Computed values

Calculations on FeNi₅As [P4/mmm] (external pressure of 7.5 GPa) with PBEsol yield a net magnetic moment of 0.67 μB/atom. With revTPSS, we obtain for Pd₃Sn [P6₃/mmc] a formation energy of -0.58 eV/atom. Calculations on a 2D sheet of Sn₂GeSe₆ with PBEsol yield an ionization energy of 5.78 eV. Calculations on ZrTiPt2Pd4 [P4/mmm] with WC yield a density of states within about 0.2 eV of the Fermi level of 0.382 states/eV per atom. Calculations on C4H16Cl4FeN2 [P21/c] (at 1.5 GPa) with LDA yield a net magnetic moment of 0.15 μB/atom. Calculations on BaSrPBr [R3m] with HSE06 yield a calculated smallest direct gap of 2.225 eV. Calculations on SbAlF₆ [R3̄] with optB88-vdW yield a volume of 13.1 Å³/atom. Measurements on unstrained TeO2 (alpha-TeO2 (paratellurite), P41212) find a smallest direct gap of 3.79 eV (powder, diffuse reflectance spectroscopy). Calculations on α-tellurium dioxide (+2% strain along the [001] axis, no transverse cell relaxation) with HSE06 yield a calculated smallest direct gap of 4.214 eV. With PBEsol+DMFT, we obtain for Nb [Pm-3n] a largest lasting moment of a d shell in the paramagnet of 0.196 μB, a largest instantaneous moment of a d shell of 1.762 μB and a mass enhancement of the quasiparticles of 1.135. With PBEsol, we obtain for Ti₅B₆ [Cmmm] a formation energy of -0.95 eV/atom. When C16H4Cl4N4 (P-1) at ambient pressure is measured, the volume is 12.89 Å³/atom (296 K, diffraction). With rVV10, we obtain for C₁₆H₄Cl₄N₄ [P1̄] (external pressure of 2 GPa) a volume of 11.3 Å³/atom. Calculations on ReCu₂Zn [P4/mmm] with HSE12s yield a calculated band gap of 0.00 eV. Experiment gives SiC (R3m) a band gap of 2.9 eV (15R, indirect). With mBJ, we obtain for 15R-silicon carbide [R3m] a calculated band gap of 2.91 eV. With r2SCAN, we obtain for Tl₂SeCl₄Br₂ [I4/mmm] (biaxial ε∥ = +1.5%, (001) plane) a mean electron effective mass of 0.49 m_e. Calculations on Sn4H8N2S2 [C2/c] (-2% biaxial strain in the (001) plane) with rVV10 yield a mean electron effective mass of 0.62 m_e. Calculations on BaSbAs [P2₁/m] (uniaxial strain ∥ [001]: -0.5%) with MACE-MPA-0 (machine-learned potential) yield a volume of 33.2 Å³/atom. With HSE06, we obtain for Ba₃PbO₄ [Amm2] a calculated band gap of 2.73 eV. As measured, Ga2AlN3 (alloy, P63mc) has a band gap of 4.09 eV (film, photoluminescence peak). With PBE0, we obtain for Ga₂AlN₃ [P3m1] (biaxial ε∥ = +1%, (0001) plane) a calculated band gap of 4.45 eV. Measurements on CaTiO3 (orthorhombic perovskite, Pnma) find a smallest direct gap of 3.5 eV (Gamma-Gamma, approximate). Calculations on calcium titanate (CaTiO₃) [Amm2] with MGGAC yield a calculated smallest direct gap of 3.596 eV. With MN15-L, we obtain for Sc₂InS [R3̄m] a density of states within about 0.2 eV of the Fermi level of 0.470 states/eV per atom and a mean Fermi velocity of 4.302 10⁵ m/s. In experiments on Ba3SrTa2O9 (P63/m) at ambient pressure, the volume is 16.35 Å³/atom (diffraction). With MACE-MPA-0 (machine-learned potential), we obtain for 6H hexagonal perovskite Ba₃SrTa₂O₉ (external pressure of 3 GPa) a volume of 16.5 Å³/atom. Calculations on Mg₅Ni₃O₈ [R3̄m] (↑↑ spin arrangement) with B3LYP yield a net magnetic moment of 0.38 μB/atom. Calculations on Y₂O [P3̄m1] with SCAN+rVV10 yield a formation energy of -2.06 eV/atom. In experiments on C14H10 (P21) at ambient pressure, the volume is 10.09 Å³/atom (diffraction). Calculations on C₁₄H₁₀ [P2₁] (external pressure of 3 GPa) with rVV10 (remark: doubtful: the cell isn't fully relaxed) yield a volume of 8.2 Å³/atom.